Computed values

When N_C (next to 5 Al) in Al4C5Hf2 in C2/m, No. 12 (1 out of 15) is calculated with r2SCAN, the average DOS within approximately ±0.4 eV of the Fermi level is 0.071 states/eV per atom.

We ran LDA on a neutral Sn vacancy (site 3 of 3) in Hf2ZrSn3N8 in P1 (28-atom cell) (remark: doubtful: the moment doesn't fit the electron count, so bands are partly filled on this k-mesh) and found that its net μ_spin per cell is 2.723 μ_B and its maximum site-projected spin moment is 0.438 μ_B.

Experiment gives bulk Au (Fm-3m) a band gap of 0 eV (a metal, no gap). We ran r²SCAN+D4 on a (311)-oriented face-centered cubic gold surface (6.2 Å thin film) and found that its calculated bandgap energy is 0.00 eV.

When a (010)-oriented Al2Ga3InSb6 surface in Cm, No. 8 (13.1 Å thin film) is calculated with r2SCAN, the E_vac − E_VBM is 4.83 eV.

As measured, GaP (F-43m) has a volume of 20.24 Å³/atom (diffraction). We ran LDA on zincblende gallium phosphide in F-43m, No. 216 and found that its V/N is 19.7 Å³ per atom.

When a sheet of WS3 in P4/ncc (2 layers) is calculated with HSE06@PBE, the E_vac − E_VBM is 5.94 eV.

Experimentally, YbS (Fm-3m) has a density of 7.38 g/cm³. When rock-salt YbS in Fm-3m is calculated with r2SCAN, the calculated density is 7.938 g/cm3.

When a two-dimensional (2D) nanosheet of Cl4MnZn in C2/m, No. 12 (thickness 1 layer) is calculated with r²SCAN+rVV10, the maximum site-projected spin moment is 4.461 μ_B.

We ran LDA on a (100)-oriented CoHfNiSi2 surface in I-4m2, No. 119 (5.5 Å thin film) (remark: doubtful) and found that its E_vac − E_F is 4.61 eV.

We ran revPBE on a (0001) thin film of antimony (Sb) (thickness ≈ 7 Å) and found that its E_vac − E_VBM is 3.98 eV.

When Ge5Si3Sn4 in Cm, No. 8 is calculated with PBEsol, the V/N is 25.7 Å³ per atom.

We ran PBE+D3(BJ) on a sheet of Bi3SbTe6 in Pm (1 layer) and found that its cleavage energy is 0.45 J/m2.

We ran PBEsol on a (100)-oriented Cd3STe2 surface in I-4m2, No. 119 (4.5 Å thin film) and found that its conduction band minimum below the vacuum level is 3.81 eV.

We ran LDA on a two-dimensional (2D) nanosheet of MgO2Pb in P4mm, No. 99 (2-layer stack) (remark: doubtful) and found that its E_vac − E_VBM is 4.46 eV.

When the (001) surface of alpha-ZnP2 in P43212 (18.4 Å film) is calculated with PBE (remark: doubtful: it includes the strain energy of another functional's geometry), the surface energy per unit area is 0.49 J/m2.

We ran SevenNet-l3i5 (machine-learned potential) on CaNa5P3Sr in I-4m2, No. 119 and found that its E_f is -0.54 eV/atom.

When a (110)-oriented Co2Pd surface in I4/mmm, No. 139 (3.7 Å thin film) is calculated with MEAM (force field), the surface energy per unit area is 2.02 J/m2.

We ran PBEsol on a (110)-oriented chalcopyrite GaP0.5As0.5 surface (5.9 Å thin film) and found that its conduction band minimum below the vacuum level is 4.97 eV.

When LiNaNbO6Ta in R3, No. 146 is calculated with PBE (remark: doubtful: it includes the strain energy of another functional's geometry), the E_f is -2.63 eV/atom.

When HfTiC2 in R-3m is calculated with PBEsol, the unit-cell edge length a is 3.158 Å, the c lattice constant is 15.39 Å, the calculated density is 9.379 g/cm3, the mean NN distance is 2.211 Å and the minimum atomic pair distance r_min is 2.192 Å.

We ran PBE+D3 on Sn substituting for Ga (next to 1 Ga and 3 Se) in InGa3Te2Se2 in P3m1 (1 in 12) (remark: doubtful: it includes the strain energy of another functional's geometry) and found that its ΔE_sub is 1.06 eV.

We ran SCAN on the (11-20) surface of CdZn4Se5 in R3m (6.1 Å film) and found that its conduction band minimum below the vacuum level is 3.69 eV.

We ran PBE+D3(BJ) on SnGeS2Se2 in Pm (remark: doubtful: the gap is so narrow that the bands may be inverted) and found that its effective mass of electrons is 0.41 m0.

We ran PBE+D3(BJ) on a two-dimensional (2D) nanosheet of tin monoxide (SnO) in Pmn21, No. 31 (2-layer stack) and found that its cleavage energy is 0.41 J/m2.